Calculated properties

Crystal; Space group; System; lab value; Functional; Volume [Å3/atom]
WC-type NNb; -; +0.5% uniaxial strain along [0001]; unstrained NNb (P-6m2): volume = 10.44 Å³/atom (diffraction); MACE-MPA-0 (machine-learned potential); 10.9
Al4PAs3; Pc; -; -; GFN1-xTB (tight binding); 21.5
antiperovskite Cr3GaN; -; +1% biaxial strain in the (001) plane; -; PET-OMat-S (machine-learned potential); 11.4
BrINa2; P4/mmm; -; -; PET-OMat-S (machine-learned potential); 31.5
Cu2CdTiS4; I-42m; -2.25% biaxial strain in the (110) plane; -; PBE; 20.2
KCaZrTaO6; F-43m; -; -; SevenNet-l3i5 (machine-learned potential); 13.8
CdHgSTe; P3m1; -2% biaxial strain in the (0001) plane; -; PBEsol; 29.0
Cd4HgS6Zn; Cm; at 4 GPa; -; PBE; 23.6